Q: What does r2SCAN+rVV10 give for Be1 Bi1 Cl5 in P21/c?
A: The calculated minimum direct band gap is 3.15 eV.

Q: What does the learned potential PET-MAD, at its own relaxed structure and not DFT's give for I5 Pt1 Rh1 S1 in P1?
A: The equilibrium volume predicted by a machine-learned interatomic potential is 32.67 Å³/atom, the E_form (relaxed and evaluated with an ML potential) is -0.227 eV atom⁻¹ and the ML-predicted energy above hull at the ML-relaxed geometry is 99 meV atom⁻¹.

Q: What does r2SCAN+U give for Mn1 O7 Se2 in R-3?
A: The max. atomic moment is 4.23 Bohr magnetons, the spontaneous magnetization is 0.00 T and the energy change from FM to the most stable non-FM ordering is -9.5 meV per magnetic atom.

Task: estimate the r2SCAN+U result for ordered W0.5Mo0.5IBr2 in Pmma.
Answer: E_form -0.62 eV atom⁻¹

Task: estimate the r2SCAN meta-GGA result for Al2 Ca1 Pd3 in P6/mmm.
Answer: E_form -0.87 eV atom⁻¹

Task: estimate the RPBE against the same mixture result for As1 Pd1 Rh1 in Pnma (compare: mixture).
Answer: ΔE_RPBE vs. competing-phase mixture -32 meV atom⁻¹

Q: What does r2SCAN+rVV10 give for Cr2 S3 V1 in P63/mcm?
A: The max. atomic moment is 3.37 Bohr magnetons, the spontaneous magnetization is 0.00 T, the abs(P(EF)) is 0.0 % and the energy change from FM to the most stable non-FM ordering is -163 meV per magnetic atom.

Q: What does DFT (PBEsol) give for Al1 Co1 Si1 in Pnma?
A: The volume is 13.0 Å³/atom.

Q: What does r2SCAN meta-GGA give for chalcopyrite zinc germanium phosphide?
A: The crystallographic density Dx is 4.17 g/cm^3, the formation energy ΔEcp relative to the most competing phases is -42 meV atom⁻¹ and the cohesive energy (E_coh) is 3.32 eV atom⁻¹.
Experiment gives ZnGeP2 (I-42d) a density of 4.17 g/cm³ (chalcopyrite).

Task: estimate the HSE06 hybrid DFT result for Co1 Mn1 N3 P1 in Cm.
Answer: calculated minimum direct band gap 2.98 eV

Task: estimate the r2SCAN meta-GGA result for lithium barium fluoride in P63/mmc.
Answer: crystallographic density Dx 5.29 g/cm^3 and cohesive energy (E_coh) 5.04 eV atom⁻¹
When LiBaF3 (Pm-3m) is measured, the density is 5.24 g/cm³ (single crystal).

Q: What does r2SCAN+U+rVV10 give for manganese molybdate in I41/a?
A: The volume is 11.3 Å³/atom.
Measurements on MnMoO4 (C2/m) find a volume of 14.23 Å³/atom (diffraction).

Task: estimate the r2SCAN+U fit to orders result for epsilon-iron oxyhydroxide (transition: Néel).
Answer: MFA antiferromagnetic transition temperature T_N by energy-mapping analysis 717 K, Weiss constant from a fit to ordered spin states -863 K, spin-wave bandwidth (total-energy mapping method) 77 meV and spin-wave velocity (total-energy mapping) 28.3 km s⁻¹
In the lab, FeO(OH) (β, I4/m) shows a Curie-Weiss temperature of -640 K.

Task: estimate the DFT (PBE) result for WReB in P-62m (no spin).
Answer: incompressibility 347 GPa

Task: estimate the r2SCAN+U+rVV10 result for Cl5 Fe1 Ir1 Se1 in P-1.
Answer: volume 23.8 Å³/atom

Q: What does DFT (PBE) give for Ce1 Cu2 Ge2 in I4/mmm?
A: The magnetization M is 0.00 μ_B/atom.

Task: estimate the r2SCAN meta-GGA result for Al1 As1 Cr1 O7 in P1.
Answer: calculated electronic band gap 2.18 eV

Task: estimate the r2SCAN meta-GGA result for rhenium tetraboride in P63/mmc.
Answer: magnetization M 0.00 μ_B/atom

Task: estimate the r2SCAN meta-GGA result for nordenskiöldine (CaSn(BO3)2).
Answer: calculated electronic band gap 4.72 eV

Q: What does DFT (PBE) give for Cl4 Cr1 Li1 in P2/c?
A: The crystallographic density Dx is 2.53 g/cm^3, the formation energy ΔEcp relative to the most competing phases is 64 meV atom⁻¹ and the cohesive energy (E_coh) is 3.26 eV atom⁻¹.

Q: What does r2SCAN meta-GGA give for 2H delafossite copper aluminum oxide?
A: The volume is 9.9 Å³/atom.
Experimentally, it has a volume of 9.99 Å³/atom (diffraction).

Q: What does r2SCAN+U give for Na2Fe3O5 in P1?
A: The max. atomic moment is 4.00 Bohr magnetons, the spontaneous magnetization is 1.12 T and the energy change from FM to the most stable non-FM ordering is -23 meV per magnetic atom.

Task: estimate the r2SCAN+rVV10 result for F37 K35 in P-1.
Answer: crystallographic density Dx 2.60 g/cm^3, formation energy ΔEcp relative to the most competing phases 17 meV atom⁻¹ and cohesive energy (E_coh) 3.78 eV atom⁻¹

Task: estimate the r2SCAN meta-GGA result for LuCmO3 in R3c.
Answer: crystallographic density Dx 10.67 g/cm^3, formation energy ΔEcp relative to the most competing phases 36 meV atom⁻¹ and cohesive energy (E_coh) 6.97 eV atom⁻¹